Calculated properties

mTASK predicts that GeTeF$_6$ (R-3) has a hole mass (harmonic mean over directions) of 0.178 m_e.
DFT-PBEsol predicts that CuSiBiS (R3m) has an energy of formation of -0.05 eV per atom.
DFT (LDA) predicts that RbScTe$_2$ (R-3m) has an elastic constant C13 of 26.71 GPa, an elastic constant C33 of 71.00 GPa, an elastic constant C44 of 28.55 GPa, a Poisson's ratio (Hill average) of 0.259, a longitudinal speed of sound in a polycrystal of 3.717 km/s and a transverse speed of sound in a polycrystal of 2.121 km/s.
SCAN+rVV10 gives MgCdZnTe$_3$ (P6$_3$mc) a calculated band gap of 1.33 eV.
PBEsol+SOC predicts that CuPt-ordered Ga$_2$PAs (R3m) (under 1.5 GPa pressure) has a hole mass (harmonic mean over directions) of 0.145 m_e.
DFT-r2SCAN predicts that CuAu-I ordered InGaAs$_2$ (P-4m2) has a density of 5.436 g/cm³, a mean distance to the nearest neighbour of 2.518 Å, a lattice constant a of 4.154 Å, a lattice constant c of 5.918 Å and a shortest distance from Ga to another atom of 2.484 Å.
DFT-r2SCAN predicts that YPdMn (Pmma) (remark: not the ground state; doubtful) has a calculated band gap of 0.00 eV.
DFT-HSE06 predicts that CoSnAl2 (Cmcm) has an energy of formation of -0.07 eV per atom.
PBEsol+DMFT predicts that MnS (P4$_2$/mnm) (under 2.5 GPa pressure) has a largest lasting moment of a d shell in the paramagnet of 4.570 μB and a largest instantaneous moment of a d shell of 4.615 μB.
M06-SX predicts that Mg2La3Sn (Cmmm) (+2.4% uniaxial strain along [010]) has a density of states within about 0.2 eV of the Fermi level of 0.589 states/eV per atom.
DFT-PBEsol gives Cu$_2$Ni (P-3m1) a reflectance at 589 nm of 66.14 %, a refractive index at 589 nm of 1.942, an extinction coefficient at 589 nm of 3.779, a refractive index at 193 nm of 1.107 and an extinction coefficient at 193 nm of 1.833.
Experiment gives Mg2Cu (Fddd) a formation enthalpy of -28.65 kJ/mol (calorimetry). DFT-PBEsol predicts that Mg$_2$Cu (P4/mmm) has an energy of formation of 0.05 eV per atom.
SevenNet-0 (machine-learned potential) predicts that Ir$_7$Cd (Fm-3m) (lattice parameters set to Ir$_7$Ga values) has a shear modulus (Hill average) of 72.97 GPa, a Young's modulus (Hill average) of 203.9 GPa, an elastic constant C11 of 377.3 GPa, an elastic constant C12 of 308.0 GPa, an elastic constant C44 of 119.5 GPa and a Poisson's ratio (Hill average) of 0.397.
DFT-HSE06 gives In$_3$Ga$_2$As$_3$Sb$_2$ (I-4m2) a calculated smallest direct gap of 0.273 eV.
DFT-PBEsol predicts that SrMg$_2$AgSi (I4mm) has a volume of 23.0 Å³ per atom.
PET-MAD-S 1.6 (machine-learned potential) gives Sr$_4$Sn$_3$Si (Pmm2) a volume of 33.1 Å³ per atom.
DFT-r2SCAN gives Ni$_3$GeSi$_2$ (Pmm2) a longest distance from Ni to its first shell of neighbours of 2.695 Å.
DFT-PBEsol gives Hf$_2$O$_3$ (C2/m) (+1.5% uniaxial deformation along [010]) a volume of 12.7 Å³ per atom.
MS-PBEl predicts that WRu$_5$Al$_4$ (P4/mmm) (under 5 GPa pressure) has a volume of 13.4 Å³ per atom.
DFT-r2SCAN gives wurtzite InN (P63mc) (+3% shear strain between [11-20] and [1-100]) a mean distance to the nearest neighbour of 2.159 Å, a shortest distance from N to its first shell of neighbours of 2.159 Å and a longest distance from N to its first shell of neighbours of 2.171 Å.
SevenNet-0 (machine-learned potential) gives LaPtIn4Ga2 (P4/mmm) a shear modulus (Hill average) of 11.28 GPa, a Young's modulus (Hill average) of 32.04 GPa, an elastic constant C11 of 81.87 GPa, an elastic constant C12 of 55.93 GPa, an elastic constant C13 of 60.61 GPa and an elastic constant C33 of 83.04 GPa.
MACE-MPA-0 (machine-learned potential) gives Li$_6$Bi$_2$SC$_4$O$_{16}$ (Fd-3) a lowest optical phonon at the zone centre (negative if imaginary) of -128.5 cm⁻¹.
TM predicts that YZr$_2$Rh$_4$Zn (R-3m) (remark: doubtful: it includes the strain energy of another functional's geometry) has an energy of formation of -0.70 eV per atom.
rSCAN gives SnPbGe$_3$Si (Cc) (remark: doubtful: it includes the strain energy of another functional's geometry) an energy of formation of 0.16 eV per atom.
DFT-PBEsol predicts that AuHg$_4$ (I4/m) (remark: doubtful: it relaxed to a cell whose proportions differ from the given one's by over 8%; without LO-TO splitting) has a top optical phonon of 109 cm⁻¹.
DFT-PBEsol predicts that Cr$_6$FeCoB$_4$ (Amm2) (under biaxial strain of -1.6% in the (001) plane) has a density of states within about 0.4 eV of the Fermi level of 0.746 states/eV per atom, an energy relative to the unstrained cell of 9.444 meV/atom and a mean in-plane stress, positive in tension of -10.76 GPa.
DFT-HSE06 predicts that CaTiF$_6$ (Fm-3m) (under biaxial strain of -1% in the (001) plane) has a density of 2.420 g/cm³, a mean distance to the nearest neighbour of 1.908 Å, a shortest distance from F to its first shell of neighbours of 1.860 Å, a longest distance from F to its first shell of neighbours of 1.868 Å and a strain normal to the (001) plane of 0.164 %.
PET-MAD-S 1.6+D3(BJ) (machine-learned potential) predicts that AlSeCl (Pmmn) (at 1 GPa) has a volume of 20.8 Å³ per atom.
In the lab, unstrained AlN (P63mc) shows a volume of 10.43 Å³/atom (diffraction). DFT-HSE06 predicts that AlN (Fm-3m) (-2% uniaxial strain along [110]) has a volume of 8.1 Å³ per atom.
Experimentally, C10H4N4S4 (P21/c) has a volume of 13.06 Å³/atom (291 K, diffraction). rVV10 gives C$_{10}$H$_4$N$_4$S$_4$ (P2$_1$/c) a volume of 12.7 Å³ per atom.
DFT-PBEsol gives Sr$_3$V$_2$Se$_7$ (I4/mmm) (under 4.5 GPa pressure) a volume of 22.8 Å³ per atom.
DFT-PBEsol predicts that Fe2CuAl2Ga (I4/mmm) has a volume of 11.9 Å³ per atom.